DFT results

formula	space group	system	method	remark	result	experiment
AgLaSe₃Sr	P2₁/m, #11	(100) face, 7.6 Å thick	WC	doubtful: it includes the strain energy of another functional's geometry	surface energy 0.80 J/m2	-
ordered In₀.₇₅Ga₀.₂₅P₀.₂₅Sb₀.₇₅	Cm, #8	(010) face, 11.1 Å thick	r²SCAN	-	electron affinity 3.95 eV	-
MgNi2In	-	(10-10) film, about 11 Å thick (on the ordered crystal's own axes), with Al for the outermost In	r²SCAN	-	density of states within about 0.2 eV of the Fermi level 0.705 states/eV per atom	-
CuRh₉Ti₂	P4/mmm, #123	neutral Cu vacancy, 48-atom supercell, elemental reference states	HSE06	doubtful: it includes the strain energy of another functional's geometry	defect formation energy 1.68 eV	-
SSi	-	neutral S vacancy in a sheet, supercell size: 48 atoms	r²SCAN	-	height between the outermost atoms 4.209 Å; mean outward shift of the defect site's first shell of neighbours -0.190 Å; largest shift of a host atom 0.389 Å	-
AgISe₃	Pmna, #53	Br substitutional on Se (3-fold site), 1 out of 24	r2SCAN+D3(BJ)	-	net spin moment of the cell 1 μB; largest spin moment on one atom 0.372 μB	-
LiMoO₄Rb	P6₃, #173	-	HSE06	-	energy of formation -2.17 eV/atom	-
Pb₆S₅Se	P-3m1, #164	neutral Pb vacancy (site 3 of 3), supercell size: 36 atoms	r²SCAN	-	mean outward shift of the defect site's first shell of neighbours 0.100 Å; largest shift of a host atom 0.152 Å	-
MoSiZr	Pnma, #62	(100) face, 3.5 Å thick	HSE06	doubtful: it includes the strain energy of another functional's geometry	surface energy 2.82 J/m2	-
ordered Hf₀.₈₇₅Zr₀.₁₂₅Si	Cm, #8	-	PET-MAD-S 1.6 (machine-learned potential)	-	volume 17.0 Å³/atom	-
HfPd₉Zn₂	P4/mmm, #123	In substitutional on Pd (site 2 of 4), 1 out of 36	HSE06	-	density of states within about 0.4 eV of the Fermi level 0.502 states/eV per atom	-
Y6FeIn2	P-62m	neutral In-on-Y antisite (14-fold site), 27-atom cell	r²SCAN	-	density of states within about 0.4 eV of the Fermi level 0.859 states/eV per atom; spin polarisation near the Fermi level 12.88 %; net spin moment of the cell 2.985 μB; largest spin moment on one atom 2.260 μB	-
AlAu₃Y₂Zn₄	P-4m2, #115	Ag substitutional on Zn (site 3 of 3), 1 out of 16	r²SCAN	-	lattice constant c 11.92 Å; mean distance from the doped site to its 5 nearest neighbours 2.693 Å; change in volume per atom 0.580 %	-
Ge₃Si₄Sn₅	P3m1, #156	neutral Si vacancy (site 1 of 4), 36-atom supercell, elemental reference states	HSE06	doubtful: it includes the strain energy of another functional's geometry	defect formation energy 0.58 eV	-
Ba₃O₉W₂	R-3c, #167	Al substitutional on W, 1 out of 4	SCAN+rVV10	-	calculated widest gap near the Fermi level 2.583 eV; calculated gap between filled and empty levels 1.203 eV	-
Pt₂Si	P31m, #157	Re substitutional on Pt (4-fold site), 1 out of 18	MS-PBEl	-	substitution energy 2.19 eV	-
Pt2ZnGe2	-	(11-20) film, about 9 Å thick (on the ordered crystal's own axes)	HSE06	-	work function 4.50 eV	-
W2RuIr4Cu	P3m1	-	SG4	-	calculated band gap 0.00 eV	-
B₆C₃La₂Pu	R-3m, #166	-	r²SCAN	not the ground state	calculated band gap 0.00 eV	-
O₃RuY	Pnma, #62	-	vdW-DF-C09	-	density of states within about 0.4 eV of the Fermi level 0.674 states/eV per atom; spin polarisation near the Fermi level -15.53 %; largest spin moment on one atom 0.400 μB	ordered moment 0.33 μB (for Ru, 1.7 K, neutron powder diffraction)
Cs2SrGe2Se4	C2/m	-	SevenNet-0 (machine-learned potential)	-	volume 35.0 Å³/atom	-
WNi3	I4/mmm	(100) surface, 5.3 Å film	HISS+SOC	-	density of states within about 0.2 eV of the Fermi level 0.537 states/eV per atom	-
Ir₃MgV₂	P4/mmm, #123	(110) face, 9.9 Å thick	HSE06	-	work function 4.72 eV	-
GeNiO₃	R-3, #148	-	GGA-PBEsol	-	bulk modulus 210 GPa	-